Computed values

Within GGA-PBEsol, TiSe [Pnma] is found to have a density of states within about 0.4 eV of the Fermi level of 0.617 states/eV per atom.
The S_N defect in tetragonal TiNbN₂ [I4₁/amd] (25% S) was studied in AM05, where its density of states within about 0.4 eV of the Fermi level equals 0.447 states/eV per atom.
The Liᵢ× defect in triclinic Sn₄Ge₅Si₅ [P1] (28-atom cell, from the pure elements) was studied in GGA-PBEsol, where its formation energy equals 0.04 eV.
Within GGA-PBEsol, the V_N× defect (next to 6 Ti) in trigonal ZrTi₂N₃ [P3̄m1] (24-atom cell) is found to have a density of states within about 0.4 eV of the Fermi level of 0.418 states/eV per atom.
Within revTPSS, the V_O× defect (next to 3 Ga and 1 Zn) in rhombohedral Zn₂InGa₃O₈ [R3̄m] (28-atom cell, from the pure elements) (remark: doubtful: it includes the strain energy of another functional's geometry) is found to have a formation energy of 4.96 eV.
Within EAM (force field), cubic Pt₃Au [Pm3̄m] is found to have a shear modulus (Hill average) of 47.35 GPa, a Young's modulus (Hill average) of 130.2 GPa, an energy of mixing from Au and Pt in the Fm-3m structure of 65.53 meV/atom, a Poisson's ratio (Hill average) of 0.375, a longitudinal speed of sound in a polycrystal of 3.429 km/s and a transverse speed of sound in a polycrystal of 1.534 km/s.
Within GGA-PBEsol, a neutral Ti vacancy (site 3 of 3) in Ti4GeSi7 [C2] (24-atom cell, from the pure elements) is found to have a formation energy of 4.01 eV.
A sheet of BiSb3Se3Te3 [Pm] (2 layers) was studied in PBE+D3 (remark: doubtful), where its electron affinity equals 4.23 eV.
A two-dimensional (2D) nanosheet of monoclinic HfSSe [P2₁/m] (2 layers) was studied in PBE+D3(BJ), where its mean distance to the nearest neighbour equals 2.579 Å, its height between the outermost atoms equals 9.238 Å and its mean spacing of the layers equals 6.010 Å.
B2 rhodium aluminide [Pm3̄m] was studied in GGA-PBEsol, where its bulk modulus equals 213 GPa.
cubic BaSr [Pm3̄m] was studied in GGA-PBE, where its bulk modulus equals 10 GPa.
Within GGA-PBEsol, perovskite yttrium chromite (100) (11.0 Å film) (remark: not the ground state) is found to have an electron affinity of 3.53 eV.
orthorhombic platinum silicide (010) [Pnma] (9.0 Å film) was studied in optB88-vdW, where its work function equals 5.18 eV. As measured, PtSi (Pnma) has a work function of 5.4 eV (300 K).
The (11-20) surface of InAl2AsSb2 [P3m1] (6.6 Å film) was studied in GGA-PBE, where its electron affinity equals 4.68 eV.
trigonal SnSi₂CGe₂ [P3m1] was studied in LDA (remark: doubtful), where its elastic constant C44 equals 53.73 GPa, its Poisson's ratio (Hill average) equals 0.262, its Vickers hardness (empirical estimate) equals 8.344 GPa, its longitudinal speed of sound in a polycrystal equals 5.935 km/s, its transverse speed of sound in a polycrystal equals 3.369 km/s and its elastic Debye temperature equals 418.8 K.
orthorhombic TaSi₄C₅ [Imm2] was studied in GGA-PBE, where its density of states within about 0.4 eV of the Fermi level equals 0.207 states/eV per atom.
Within r²SCAN, a neutral N vacancy in ε-Ti2N [P42/mnm] (24-atom cell, N-rich) is found to have a formation energy of 4.59 eV.
Within PET-MAD-S 1.6 (machine-learned potential), monoclinic Sn₂SiGe₃N₈ [Pm] is found to have a shear modulus (Hill average) of 62.33 GPa, a Young's modulus (Hill average) of 161.1 GPa, a highest zone-centre vibration of the computed cell of 930.6 cm⁻¹, an energy of mixing from SnGe2N4 and SnSi2N4 in the Pm structure of 12.61 meV/atom, a Poisson's ratio (Hill average) of 0.292 and a Vickers hardness (empirical estimate) of 9.411 GPa.
rock-salt sodium chloride (001) (5.6 Å film) was studied in vdW-DF-cx, where its calculated smallest direct gap equals 5.427 eV. As measured, bulk NaCl (Fm-3m) has a band gap of 8.5 eV.
Within HSE06, orthorhombic SnSi [Imm2] (remark: doubtful: it includes the strain energy of another functional's geometry) is found to have an energy of mixing from Si and Sn in the I4/mmm structure of 114.2 meV/atom.
Within MACE-MPA-0 (machine-learned potential), rhombohedral Al₃GaO₆ [R3] is found to have a volume of 9.0 Å³ per atom.
The (010) surface of ZrTaMo [Cmmm] (6.9 Å film) was studied in EAM (force field), where its surface energy equals 1.79 J/m².
The V_N× defect (next to 4 Ga) in orthorhombic Ga₃AlN₄ [Amm2] (32-atom cell) was studied in SCAN (remark: doubtful), where its net spin moment of the cell equals 0.171 μB and its largest spin moment on one atom equals 0.017 μB.
rhombohedral Bi [R-3m] was studied in MACE-MPA-0 (machine-learned potential), where its volume equals 37.0 Å³ per atom. Measurements on it find a volume of 35.39 Å³/atom (diffraction).